formula & symmetry & theory & cell volume per atom [A^3/atom] & lab value \\
\hline
C$_7$H$_5$IO & P2$_1$2$_1$2$_1$ & r²SCAN+rVV10 & 11.8 & - \\
WCrRh$_6$ intermetallic & P4/mmm & r2SCAN meta-GGA & 13.8 & - \\
Nd(NO$_3$)(SO$_4$)·3H$_2$O & P2$_1$/m & r²SCAN+rVV10 & 9.9 & - \\
La$_6$Sb$_5$P & C2/m & r²SCAN+rVV10 & 33.6 & - \\
Tl3Ho2ScSe6 & C2/m & r²SCAN+rVV10 & 27.3 & - \\
rubidium sodium tin fluoride (RbNaSnF$_6$) & Pbcn & r2SCAN meta-GGA & 16.1 & volume = 16.30 Å³/atom (diffraction) \\
Pd$_5$PtCu$_6$ intermetallic & C2/m & r2SCAN meta-GGA & 13.4 & - \\
Sr2CaWO6 & Fm-3m & r2SCAN meta-GGA & 14.1 & Sr2CaWO6 (P21/c): volume = 13.84 Å³/atom (293 K, diffraction) \\
strontium samarium copper selenide (SrSmCuSe$_3$) & Cmcm & r²SCAN+rVV10 & 24.8 & - \\
Ta4Nb4Ru & I4/mmm & r2SCAN meta-GGA & 17.4 & - \\
C$_2$H$_8$CdN$_4$O$_8$Re$_2$S$_2$ & P2$_1$/c & r²SCAN+rVV10 & 12.3 & volume = 13.05 Å³/atom (292 K, diffraction) \\
ScPt$_2$Ga intermetallic & I4/mmm & r2SCAN meta-GGA & 15.8 & - \\